How well do first-principles methods describe C4H4N6O7 (P-1)?

Volume: calculated: r2SCAN+rVV10 10.69 Å³/atom | expt.: 11.13 Å³/atom (100 K, diffraction)